Calculated properties

compound  symmetry  system  theory  remark  result  lab value
ZrSi<sub>3</sub>  #139  -  DFT (PBE)  -  mean atomic volume 16.0 Å3/atom  -
Sn<sub>5</sub>MgO<sub>6</sub>  #99  -0.75% biaxial strain in the (001) plane  CHGNet 0.3.0+D3(BJ) (machine-learned potential)  -  mean atomic volume 16.5 Å3/atom  -
cobalt monosilicide (CoSi)  #59  -  MACE-MPA-0 (machine-learned potential)  -  mean atomic volume 11.1 Å3/atom  -
Sn<sub>2</sub>LaNaO<sub>6</sub>  #123  at 12 GPa  PET-OMAD-S (machine-learned potential)  -  second-order elastic constant C<sub>44</sub> 65.37 GPa  -
GeSiO4  C2221  -  PBE+D3  -  average high-frequency dielectric constant 2.564; orientationally averaged refractive index in the long-wavelength limit 1.601  -
Zn<sub>2</sub>Cl<sub>3</sub>Br  #156  -  PET-MAD-S 1.6+D3(BJ) (machine-learned potential)  without LO-TO splitting  highest phonon wavenumber at q = 0 (without LO–TO splitting) 272 cm-1  -
SnGeO<sub>2</sub>  #129  -  LAK  -  effective mass of electrons 0.29 m₀  -
SrCa2F6  P-3m1  -2.4% biaxial strain in the (0001) plane  DFT (PBE)  -  E<sub>strained</sub> − E<sub>unstrained</sub> 6.323 meV/atom; ⟨σ<sub>∥</sub>⟩ (tension positive) -2.827 GPa  -
Zn<sub>3</sub>MgSe<sub>2</sub>Te<sub>2</sub>  #156  -  PET-OMat-S (machine-learned potential)  -  second-order elastic constant C<sub>44</sub> 15.44 GPa  -
ZrMoN2  P-6m2  -  DFT (PBEsol)  -  density of electronic states g(E) within roughly 0.2 eV on either side of the Fermi level 0.532 states/eV per atom  -
AlGa<sub>3</sub>In<sub>2</sub>P<sub>6</sub>  #8  -  r2SCAN meta-GGA  doubtful: it includes the strain energy of another functional's geometry  ΔE<sub>f</sub> -0.48 eV per atom  -
SnSi<sub>2</sub>  #139  -2.25% biaxial strain in the (110) plane  DFT (PBEsol)  -  mean atomic volume 18.1 Å3/atom  -
4H-carbon  -  -  TPSS  -  mean atomic volume 5.7 Å3/atom  C (Fd-3m): volume 5.67 Å³/atom (313 K, diffraction)
PtIrW<sub>2</sub>  #25  -2.25% biaxial strain in the (100) plane  optB88-vdW  -  density of electronic states g(E) within roughly 0.2 eV on either side of the Fermi level 0.551 states/eV per atom; average Fermi velocity 4.876 10⁵ m/s; E<sub>strained</sub> − E<sub>unstrained</sub> 31.63 meV/atom; ⟨σ<sub>∥</sub>⟩ (tension positive) -15.24 GPa  -
AlGa<sub>2</sub>PAs<sub>2</sub>  #44  -  PET-OMat-S (machine-learned potential)  -  lowest ω<sub>opt</sub>(Γ) (< 0 if imaginary) 75.80 cm-1  -
AuCu3-type Pd<sub>3</sub>Sc  -  -  r2SCAN meta-GGA  -  density of electronic states g(E) within roughly 0.2 eV on either side of the Fermi level 0.581 states/eV per atom; average Fermi velocity 4.015 10⁵ m/s  -
gamma-Ca2SiO4  Pnma  -1.2% biaxial strain in the (010) plane  DFT (PBEsol)  -  maximum first-shell bond length around silicon 1.662 Å; strain perpendicular to the (010) plane 1.077 %  -
galena (PbS)  Fm-3m  -  DFT (PBE)  -  mean atomic volume 27.1 Å3/atom  volume 25.86 Å³/atom (120 K, diffraction)
V<sub>2</sub>ZrHfSi<sub>4</sub>  #6  -  DFT (PBEsol)  -  density of electronic states g(E) within roughly 0.2 eV on either side of the Fermi level 0.659 states/eV per atom  -
SnTiS<sub>2</sub>Se<sub>2</sub>  #187  at 6 GPa  PBE+D3(BJ)  -  DOS at the Fermi level 0.393 states/eV per atom  -
thallium bismuth diselenide (TlBiSe<sub>2</sub>)  #166  -  r2SCAN meta-GGA  -  theoretical direct band gap 0.466 eV  -
Li2VNbO6  P4/m  -  DFT (PBEsol)  doubtful  effective mass of electrons 0.47 m₀  -
Al<sub>2</sub>Se<sub>2</sub>ClBr  #25  -2.4% biaxial strain in the (001) plane  PBE+D3(BJ)  -  unit cell dimension a 3.445 Å; b-axis lattice constant 5.048 Å; c-axis length 7.560 Å; density 4.133 g/cc; average distance from each atom to its closest neighbor 2.449 Å; minimum distance from Al to its nearest neighbors 2.361 Å  -
Ag3Sb  Pmm2  +1% biaxial strain in the (100) plane  r2SCAN meta-GGA  -  maximum first-shell bond length around silver 3.230 Å; strain perpendicular to the (100) plane -1.155 %  -